A Br-for-F substitution (3-fold site) in LuRb3F6 in #12 (1 out of 18) was studied in TM, where its computed largest Eg near the Fermi energy equals 4.901 eV and its computed HOMO-LUMO gap equals 4.901 eV.
Within HISS, a Si-for-P substitution (4-fold site) in AuKRbP in #38 (1 out of 8) is found to have a computed largest Eg near the Fermi energy of 0.919 eV, a computed HOMO-LUMO gap of 0.919 eV, a total spin moment ms of the cell of 1 μB and a highest spin magnetic moment among all atomic sites of 0.218 μB.
Within r²SCANh, a neutral vanadium vacancy defect in VInMg2O6 in #146 (40 atoms/cell) is found to have a computed largest Eg near the Fermi energy of 1.088 eV, a total spin moment ms of the cell of 5 μB and a highest spin magnetic moment among all atomic sites of 0.699 μB.
Within SCAN, a neutral Ga-on-In antisite defect in ordered In0.125Ga0.5Al0.375N in #6 (64 atoms/cell) is found to have a computed largest Eg near the Fermi energy of 2.493 eV and a computed HOMO-LUMO gap of 2.493 eV.
Within HSE06, a Li-for-Hg substitution in ordered Mg0.5Hg0.25Zn0.25Te in #115 (1 out of 4) (remark: doubtful: the moment doesn't fit the electron count, so bands are partly filled on this k-mesh) is found to have a computed largest Eg near the Fermi energy of 1.906 eV, a computed HOMO-LUMO gap of 0.000 eV, a total spin moment ms of the cell of 0.513 μB and a highest spin magnetic moment among all atomic sites of 0.090 μB.
Within HSE06, N substituting for O (next to 3 Ga) in ZnGa2GeO6 in P-3m1 (1 in 24) is found to have a computed largest Eg near the Fermi energy of 0.519 eV, a computed HOMO-LUMO gap of 0.154 eV, a total spin moment ms of the cell of 1 μB and a highest spin magnetic moment among all atomic sites of 0.429 μB.
Within PBEsol, B substituting for Be in BeSnPAs in Cc (1 in 8) is found to have a computed largest Eg near the Fermi energy of 0.303 eV and a computed HOMO-LUMO gap of 0.000 eV.
Cd3Sn3WO12 in R3 was studied in vdW-DF2, where its computed largest Eg near the Fermi energy equals 1.558 eV and its computed HOMO-LUMO gap equals 1.558 eV.
Within HSE06, Y substituting for Ca in CaC2N2S2 in C2/c (12.5% Y) (remark: doubtful: the cell isn't fully relaxed) is found to have a computed largest Eg near the Fermi energy of 3.716 eV, a computed HOMO-LUMO gap of 0.641 eV, a total spin moment ms of the cell of 1 μB and a highest spin magnetic moment among all atomic sites of 0.219 μB.
ordered Mg0.5Zn0.5TlF3 in #123 was studied in DD-PBE0, where its computed largest Eg near the Fermi energy equals 6.134 eV and its computed HOMO-LUMO gap equals 6.134 eV.
Within HSE03, a neutral Si-on-Ge antisite (site 6 of 8) in SnSiGe2 in P1 (32-atom cell) is found to have a computed largest Eg near the Fermi energy of 0.516 eV and a computed HOMO-LUMO gap of 0.516 eV.
Measurements on undoped ZnCu2GeS4 (I-4) find a band gap of 2.25 eV (single crystal, spectroscopic ellipsometry at room temperature). Within HSE06, a Pd-for-Ge substitution in kesterite ZnCu2GeS4 in #82 (1 out of 4) is found to have a computed largest Eg near the Fermi energy of 1.083 eV and a computed HOMO-LUMO gap of 0.000 eV.
In the lab, undoped SnPbS3 (orthorhombic, Pnma) shows a band gap of 1.05 eV. An Al-for-Sn substitution in suredaite (SnPbS3) (1 out of 8) was studied in HSE06, where its computed largest Eg near the Fermi energy equals 1.499 eV and its computed HOMO-LUMO gap equals 0.000 eV.
Within PBEsol, a neutral Li vacancy (site 3 of 3) in Li3LuBr6 in C2 (30-atom cell) is found to have a computed largest Eg near the Fermi energy of 4.371 eV and a computed HOMO-LUMO gap of 0.000 eV.
Within PBEsol, InZn2AgTe4 in #121 is found to have a computed largest Eg near the Fermi energy of 0.576 eV and a computed HOMO-LUMO gap of 0.576 eV.
A neutral Ca vacancy defect in ZnCaSi2N4 in #82 (40 atoms/cell) was studied in HSE06, where its computed largest Eg near the Fermi energy equals 3.167 eV, its computed HOMO-LUMO gap equals 0.000 eV, its total spin moment ms of the cell equals 2 μB and its highest spin magnetic moment among all atomic sites equals 0.227 μB.